Simulation summary

When Ruddlesden–Popper Sr3Ti2O7 in I4/mmm is calculated with r²SCAN, the computed minimum direct band gap is 2.643 eV.
When GeAs4STe6 in P-3m1, no. 164 (+1.5% biaxial strain in the (0001) plane) is calculated with DFT-LDA, the computed minimum direct band gap is 0.350 eV.
We ran GW (G0W0 from r2SCAN) on wurtzite-stannite copper zinc germanium selenide and found that its computed minimum direct band gap is 0.617 eV. In experiments on Cu2ZnGeSe4 (I-4), the band gap is 1.38 eV (powder, diffuse reflectance).
When CoSnTe in P21/c, no. 14 (on the lattice of RhSnTe) is calculated with vdW-DF-C09 (remark: doubtful: the gap is so narrow that the bands may be crossed or inverted), the computed minimum direct band gap is 0.210 eV.
We ran GGA-PBEsol on Mg2ZrTiO6 in R3, no. 146 (+3% biaxial strain in the (11-20) plane) and found that its computed minimum direct band gap is 3.636 eV.
When Ti2Pd2GaSb in Ama2, no. 40 (at 2.5 GPa) is calculated with r2SCAN0, the computed minimum direct band gap is 1.648 eV.
When MoWO6 in P4mm (-1.6% uniaxial strain along [110]) is calculated with r²SCAN, the computed minimum direct band gap is 0.505 eV.
We ran HSE on Mg2Sn2SbPAs2 in P1, no. 1 and found that its computed minimum direct band gap is 1.156 eV.